Q: What does DFT-PBEsol give for indium hafnium oxide (In2Hf2O7) (C2/m)?
A: The calculated density is 7.055 g/cm³, the ⟨dNN⟩ is 1.985 angstrom, the a-axis length is 6.753 angstrom, the unit-cell parameter b is 9.033 angstrom, the c lattice constant is 5.469 angstrom and the interaxial angle β in the conventional cell is 99.66 deg.

Q: What does DFT (LDA) give for M-YTaO4 (remark: doubtful: it includes the strain energy of another functional's geometry)?
A: The heat of formation is -3.8 eV atom⁻¹.
When it is measured, the formation enthalpy is -2067 kJ/mol (powder, 298 K, oxide melt solution calorimetry).

Task: estimate the revTPSS result for tin germanide (SnGe7) (P3m1) (remark: doubtful: it includes the strain energy of another functional's geometry).
Answer: heat of formation 0.0 eV atom⁻¹

Q: What does DFT-PBEsol give for Pb2Zn2SeSTe2 (P3m1)?
A: The calculated density is 5.927 g/cm³, the ⟨dNN⟩ is 2.570 angstrom, the a-axis length is 4.314 angstrom, the c lattice constant is 15.85 angstrom and the mean Pb-site bond distance (CN = 4) is 2.951 angstrom.

Q: What does SevenNet-0 (machine-learned potential) give for stishovite (SiO2) (P42/mnm)?
A: The bulk modulus B0 is 310 GPa.
In experiments on it, the bulk modulus is 300 GPa (stishovite (rutile), piston displacement).

Task: estimate the DFT (LDA) result for AlCu intermetallic (Pm-3m).
Answer: calculated band-gap energy 0.0 eV
Measurements on AlCu (body-centered orthorhombic) find a band gap of 0 eV (metallic, no gap).

Task: estimate the vdW-DF-cx result for cubic SnTe.
Answer: longitudinal wave velocity of the polycrystalline aggregate 3.515 km s⁻¹, S-wave velocity of the polycrystalline material 2.040 km s⁻¹ and Debye temperature derived from elastic moduli 211.8 K
In experiments on SnTe (Fm-3m), the longitudinal speed of sound is 3250 m/s (ultrasonic pulse echo), the transverse speed of sound is 1750 m/s (ultrasonic pulse echo) and the Debye temperature is 132 K (cubic).

Q: What does HSE06@PBE give for GaAlSeS (P3m1) (+1.2% biaxial strain in the (0001) plane)?
A: The calculated band-gap energy is 1.8 eV.

Q: What does DFT-PBEsol give for PtCu3Al8 intermetallic (C222) ((001)-plane biaxial strain: -1.5%)?
A: The longest Pt–neighbour distance in the first coordination sphere is 2.620 angstrom and the (001) out-of-plane strain is 1.188 %.

Task: estimate the DFT (r2SCAN) result for niobium tungsten silicide (NbWSi4) (C2/m) (-3% (001) biaxial strain, out-of-plane dimension fixed).
Answer: ⟨dNN⟩ 2.574 angstrom, d_min(Si–first shell) 2.568 angstrom and longest Si–neighbour distance in the first coordination sphere 2.666 angstrom

Task: estimate the DFT (r2SCAN) result for CoSeO4F (C2/c).
Answer: maximum spin magnetic moment on a single atom 3.090 μB

Task: estimate the DFT-PBEsol result for Sc3BSn (Pm-3m).
Answer: Hill-averaged shear modulus GH 73.32 GPa, VRH-averaged elastic modulus E 172.5 GPa, elastic stiffness constant C11 208.9 GPa, elastic stiffness constant C12 28.83 GPa, elastic stiffness constant C44 63.90 GPa and VRH Poisson's ratio 0.176

Task: estimate the AM05 result for ScAlO3 (R32) (on the lattice of GaAlO3).
Answer: hole effective mass mh* harmonically averaged over directions 2.453 m₀

Q: What does GW (G0W0@PBEsol) give for Hf2SiGeO8 (P2/m)?
A: The calculated band-gap energy is 3.6 eV.

Task: estimate the DFT-PBE result for IrCo6 (Cmcm).
Answer: calculated band-gap energy 0.0 eV

Q: What does SevenNet-0 (machine-learned potential) give for Pb7S4Se3 (R-3m) (-2% uniaxial deformation along [11-20])?
A: The ΔE vs. the undeformed cell is 1.475 meV per atom and the uniaxial normal stress (compression negative) is -0.830 GPa.